Calculated properties

Calculations on CaY2O4 (space group Fd-3m) with LDA yield a calculated bandgap of 4.1 eV.
With HSE06, we obtain for SnSi3 (space group Cm) (+3% biaxial strain in the (001) plane) a maximum distance from Sn to its first-shell neighbors of 2.630 Å and an ε$_{zz}$ (z normal to the (001) plane) of -1.821 %.
Calculations on Na$_{2}$LiAlI$_{4}$ (space group I4/mmm, tetragonal) with HSE06 yield an atomic volume of 33 A^3/atom.
With HSE06, we obtain for BaGeF$_{6}$ (space group R$\bar{3}$, rhombohedral) a K$_{0}$ of 3 GPa.
With EAM (force field), we obtain for MgTiNi$_{2}$ (space group Fm$\bar{3}$m, cubic) an atomic volume of 16 A^3/atom.
Calculations on LiPdH (space group P4/mmm, tetragonal) with HSE06 yield a N(E) within ~0.2 eV of E$_{F}$ of 0.118 states/eV per atom.
Calculations on CaRhNiGa$_{2}$ (space group I$\bar{4}$m2, tetragonal) with SevenNet-l3i5 (machine-learned potential) yield a minimum optical phonon frequency ω$_{min}$ at the Γ point (imaginary modes negative) of 84.82 cm-1.
With AM05, we obtain for Mg$_{2}$Si$_{2}$GeO$_{8}$ (space group C2, monoclinic) a hole conductivity effective mass (directional harmonic mean) of 2.889 m₀.
Calculations on Ag2HgSnTe4 (space group I-42m) with PBEsol yield an atomic volume of 33 A^3/atom.
Calculations on Mg$_{2}$Hg$_{2}$S$_{3}$Te (space group Cmmm, orthorhombic) with r²SCAN yield a Θ$_{D}$ (elastic) of 255.9 K.
With r²SCAN, we obtain for Ag$_{3}$Al$_{5}$ (space group P$\bar{6}$m2, hexagonal) a bulk resistivity at room temperature of 11 micro-ohm cm.
Calculations on Sn$_{2}$O$_{3}$ (space group P2$_{1}$/c, monoclinic) (-2.25% equibiaxial strain in (001), other strain components zero) with r²SCAN+D3(BJ) yield an E$_{strained}$ − E$_{unstrained}$ of 12.74 meV per atom and a ⟨σ$_{∥}$⟩ (tension positive) of -6.879 GPa.
With PBEsol0, we obtain for BaSr4N2Se2 (space group C2/m) a calculated min. direct gap of 2.467 eV, a G$_{H}$ of 23.11 GPa, a Hill Young's modulus E$_{H}$ of 59.96 GPa, a Poisson's ratio (Hill) of 0.297, a polycrystalline longitudinal sound velocity of 4.126 km/s and a polycrystalline transverse sound velocity of 2.216 km/s.
With WC, we obtain for CdInPSe (space group R3m, rhombohedral) a calculated min. direct gap of 0.349 eV.
With SevenNet-0 (machine-learned potential), we obtain for SrHfF$_{6}$ (space group R$\bar{3}$m, rhombohedral) (remark: without LO-TO splitting) a highest Γ-point phonon frequency of 609 cm-1.
Calculations on Sr2AgZn (space group P4/mmm) with r²SCAN yield a phonon contribution to the basal-plane electrical resistivity at 300 K of 26.09 micro-ohm cm, a phonon contribution to the c-axis resistivity at 300 K of 23.45 micro-ohm cm, an electron-phonon coupling constant λ of 0.543 and a mean free path l$_{e}$ of conduction electrons at 300 K of 5.364 nm.
Calculations on SiP (space group P$\bar{3}$m1, trigonal) ((0001) in-plane biaxial strain of +1%) with LDA yield an E$_{strained}$ − E$_{unstrained}$ of 2.161 meV per atom and a ⟨σ$_{∥}$⟩ (tension positive) of 1.782 GPa.
Calculations on BaLaZn$_{4}$ (space group P6/mmm, hexagonal) with PBEsol (remark: doubtful) yield a phonon contribution to the basal-plane electrical resistivity at 300 K of 79.61 micro-ohm cm, a phonon contribution to the c-axis resistivity at 300 K of 398.3 micro-ohm cm, an electron-phonon coupling constant λ of 1.935 and a mean free path l$_{e}$ of conduction electrons at 300 K of 1.942 nm.
Calculations on cubic BAs with r²SCAN+rVV10 yield an atomic volume of 14 A^3/atom. Measurements on it find a volume of 13.63 Å³/atom (diffraction).
Calculations on hexagonal InFeO$_{3}$ with PBEsol (remark: not the ground state; doubtful) yield an atomic volume of 11 A^3/atom. In experiments on InFeO3 (P63/mmc), the volume is 11.67 Å³/atom (296 K, diffraction).
Calculations on MgHg2Zn2Te5 (space group R3m) with r²SCAN+D3(BJ) yield a hole conductivity effective mass (directional harmonic mean) of 0.163 m₀.
Calculations on TiTaNbRu$_{3}$ (space group P3m1, trigonal) with HSE06 yield a formation energy of -0.6 eV per atom.
With rVV10, we obtain for Sc2InAlN4 (space group C2/m) (-1.6% uniaxial strain along [100]) a calculated min. direct gap of 1.915 eV.
Calculations on Ba$_{4}$H$_{4}$IBr$_{3}$ (space group I4mm, tetragonal) with PET-MAD-S 1.6 (machine-learned potential) yield a K$_{0}$ of 29 GPa.